According to SevenNet-l3i5 (machine-learned potential), the rutile-type RhO2 (100) surface (6.7 Å film) has a surface energy per unit area of 1.48 J m⁻².

At the rev-vdW-DF2 level, an Ag dopant on a Pb site (Ag(Pb)) (site 1 of 2) in Pb2CdI6 (space group P3m1, no. 156) (1 in 8) shows a lattice constant a of 4.412 Å, a lattice constant c of 20.98 Å, an average distance from the dopant site to its 6 nearest neighbors of 3.014 Å and a volume change per atom of -1.768 %.

At the GGA-PBEsol level, a neutral N-site vacancy (V(N)) (next to 1 Ge and 3 Si) in GeSi2N4 (space group Imma, no. 74) (28-atom cell, from the pure elements) shows a defect formation enthalpy ΔH_f of 4.35 eV.

At the SCAN level, the B1 MgO (001) surface (10.5 Å film) shows a theoretical minimum direct energy gap of 4.223 eV. Experimentally, bulk MgO (rock-salt, Fm-3m) has a band gap of 8.0 eV (approximate value).

At the GGA-PBEsol level, the (10-10) surface of wurtzite ZnTe (space group P63mc) (7.4 Å film) shows an electron affinity of 3.45 eV. Measurements on ZnTe (F-43m) find an electron affinity of 3.5 eV (300 K).

At the RPBE level, a 2D sheet of HfSTe shows a WF of 4.54 eV.

At the r²SCAN level, the ordered InP0.5As0.5 (11-20) surface (space group R3m, no. 160) (4.2 Å film) shows an electron affinity of 3.49 eV.

According to GGA-PBE, neutral In on the P site (In(P)) (next to 1 Al and 3 In) in In3Al2P2As3 (space group Cm, no. 8) (30-atom cell, from the pure elements) has a defect formation enthalpy ΔH_f of 2.88 eV.

At the rev-vdW-DF2 level, 1T-VS2 (space group P-3m1) shows a formation energy from the elements of -1.05 eV atom⁻¹.

According to revPBE+D3, body-centered cubic Na has a volume per atom of 38.6 Å^3/atom. Experimentally, Na (Im-3m) has a volume of 39.49 Å³/atom (293 K, diffraction).

At the r²SCAN level, a neutral O-site vacancy (V(O)) in normal spinel Zn2SnO4 (28-atom cell) shows an average outward displacement of the defect's nearest neighbors of 0.045 Å and a largest atomic shift in the host crystal of 0.219 Å.

At the GGA-PBEsol level, H2Zn4AsPO10 (space group P1) shows a mean separation ⟨d⟩ between arsenic and its 4 closest neighbors of 1.702 Å.

At the HSE06@PBE level, a film with its surfaces parallel to the (110) planes of GaP (about 10 Å thick, with As for the outermost P) shows a theoretical VBM–CBM gap of 1.40 eV.

According to GGA-PBEsol, the Ce2ZrO6 (10-10) surface (space group P-3m1, no. 164) (13.0 Å film) has a mean distance to the closest neighbouring atom of 2.160 Å, a distance between the top and bottom atomic planes of the slab of 12.03 Å and a minimum distance between any two atoms of 1.991 Å.

According to PET-OMat-S (machine-learned potential), a Bi dopant on a Se site (Bi(Se)) in Cu2AlGaSe4 (space group I-4, no. 82) (1 in 16) has a substitution energy of 2.19 eV.

At the PET-OMAD-S (machine-learned potential) level, a Sb dopant on a Se site (Sb(Se)) in TaWS3Se (space group P3m1, no. 156) (1 in 4) (remark: doubtful: it includes the strain energy of another functional's geometry) shows a substitution energy of 1.61 eV.

According to HSE06@PBE, the InGaPAs (010) surface (space group Cm, no. 8) (4.1 Å film) has an electron affinity of 3.39 eV.

According to rev-vdW-DF2, the HfNbC2 (11-20) surface (space group R-3m, no. 166) (9.7 Å film) has a WF of 3.94 eV.

According to GGA-PBE, a neutral In self-interstitial (In(i)) in In3Al2As3Sb2 (space group Cm, no. 8) (30-atom cell) has a largest atomic shift in the host crystal of 0.270 Å.

At the GGA-PBEsol level, the Ag2CuIn (100) surface (space group I-4m2, no. 119) (8.1 Å film) shows a mean distance to the closest neighbouring atom of 2.747 Å, a distance between the top and bottom atomic planes of the slab of 6.390 Å and a minimum distance between any two atoms of 2.697 Å.

According to GGA-PBEsol, the ordered Si0.5Ge0.5 (001) surface (space group C2/m, no. 12) (13.4 Å film, hydrogen-capped) has a γ (relative to bulk and molecular H2) of 0.382 J m⁻².

According to GGA-PBE, beta-Sn-type InSb has a volume per atom of 28.3 Å^3/atom. Measurements on InSb (F-43m) find a volume of 34.12 Å³/atom (diffraction).

According to rev-vdW-DF2, neutral Te on the Nb site (Te(Nb)) in NbWTe4 (space group P-6m2, no. 187) (24-atom cell, from the pure elements) has a defect formation enthalpy ΔH_f of 2.89 eV.

At the SevenNet-l3i5 (machine-learned potential) level, a neutral H-site vacancy (V(H)) (site 2 of 2) in Mg3H4O5 (space group P-3m1, no. 164) (48-atom cell, from the pure elements) (remark: doubtful: it includes the strain energy of another functional's geometry) shows a defect formation enthalpy ΔH_f of 2.62 eV.

According to r²SCAN, rock salt InN has a lattice constant a of 4.662 Å.

At the r²SCAN level, W substituting for Bi in PtBiTe (space group P213) (12.5% W) shows a lattice constant a of 6.707 Å, an average distance from the dopant site to its 4 nearest neighbors of 2.537 Å and a volume change per atom of -0.826 %.

According to LDA+U, a 2D sheet of MnC2O6 (space group P21/c, no. 14) (2 layers) has a net spin moment of 0.33 Bohr magnetons per atom.

According to GGA-PBE, ordered Ba0.75Sr0.25O (space group Pm-3m, no. 221) has a hole effective mass m_h* harmonically averaged over directions of 0.979 m0 and a highest zone-center phonon frequency of the computed cell of 230.6 cm^-1.

At the LDA level, the Ti5VN6 (100) surface (space group C2/m, no. 12) (6.3 Å film) shows a DOS within ~0.2 eV of E_F of 0.440 states/eV per atom.

At the LDA level, Ni substituting for Cu (next to 6 Al and 4 Co) in CoCuAl2 (space group Cmmm) (1 in 9) shows a lattice constant a of 4.898 Å, a lattice parameter b of 8.419 Å, a lattice constant c of 7.919 Å, an average distance from the dopant site to its 10 nearest neighbors of 2.404 Å and a volume change per atom of -0.298 %.

According to PBE+D3(BJ), a Ga dopant on a Ge site (Ga(Ge)) (5-fold site) in CaBe2Ge2 (space group Cmme, no. 67) (1 in 12) (remark: doubtful: it includes the strain energy of another functional's geometry) has a substitution energy of 0.57 eV.

According to GGA-PBEsol, BaMoAs2O8 (space group C2/m, no. 12) has a largest single-site spin moment (m_max) of 1.545 μ_B.